Computed values

Formula  Space group  System  Method  Remark  Result  expt.
In3Pd2CuY3  P-6, No. 174  -  DFT (r2SCAN)  -  density of states within about 0.4 eV of the Fermi energy 0.571 states/eV per atom; highest phonon frequency at q = 0 for the cell used in the calculation 170.8 cm-1; enthalpy of mixing ΔH_mix from the P-62m end members YCuIn and YPdIn 6.946 meV atom⁻¹  -
Ni2Te  Cmcm  +1.5% biaxial strain in the (010) plane, other dimensions held  r2SCAN+rVV10  -  lowest zone-center optical phonon frequency (negative if imaginary) 77.12 cm-1  -
wolframite-type MoMgO4  -  under 4 GPa pressure  DFT (r2SCAN)  without LO-TO splitting  top zone-centre optical mode 919 cm-1  -
Sc4ZnAs4S  R3m, No. 160  -  DFT (r2SCAN)  -  lowest zone-center optical phonon frequency (negative if imaginary) 21.02 cm-1  -
V2RuTiN4  P3m1, No. 156  -  BEEF-vdW  -  V/N 11 A^3/atom  -
Ni2ZrSi2  I4/mmm, No. 139  under 2.5 GPa pressure  DFT (PBEsol)  -  cell parameter a 3.714 Å; unit-cell edge length c 9.605 Å; volumetric mass density 6.638 g cm⁻³; mean nearest-neighbour distance 2.364 Å; shortest center-to-vertex distance in the Si coordination polyhedron 2.238 Å; distance from Si to its farthest first-shell neighbor 2.303 Å  Ni2ZrSi2 (I4/mmm) at ambient pressure: a = 3.75, c = 9.68 Å (diffraction)
Ba2MgO2Cl2  C2/m  -  DFT (PBEsol)  -  bulk modulus B0 39 GPa  -
HgTi2  I4/mmm, No. 139  -  hybrid DFT (HSE06)  -  formation energy from the elements -0.1 eV atom⁻¹  -
GeCu2O4  Fddd, No. 70  +1% isotropic strain within the (110) plane  DFT-LDA  -  net magnetization 0.0 Bohr magnetons per atom  -
InZn3  P6_3/mmc, No. 194  -  rMS-RPBEl  -  density of states within about 0.2 eV of the Fermi energy 0.329 states/eV per atom  -
Mo2WTaS8  P3m1, No. 156  with the lattice vectors of TaWV2S8  r2SCAN+D3(BJ)  -  lowest zone-center optical phonon frequency (negative if imaginary) 19.49 cm-1  -
TlYSe2  P6_3/mmc, No. 194  -  DD-RSH-CAM  -  theoretical bandgap 1.9 eV  -
Rh3Ta  P6_3/mmc, No. 194  -  SOGGA  -  V/N 14 A^3/atom  Rh3Ta (Pm-3m): volume 14.38 Å³/atom (diffraction)
ZnNiV3Ti  I4/mmm, No. 139  -  hybrid DFT (HSE06)  -  formation energy from the elements -0.1 eV atom⁻¹  -
CuF3  C2/m, No. 12  (001) biaxial strain, ε∥ = -2.4%, ε⊥ = 0  r2SCAN+D3(BJ)  -  max. atomic spin moment ms 1.206 μ_B; strain energy per atom 7.202 meV atom⁻¹; ⟨σ∥⟩ (tension positive) -4.166 GPa  -
AlCo2Sc2  Immm, No. 71  -  MACE-MPA-0 (machine-learned potential)  -  V/N 16 A^3/atom  -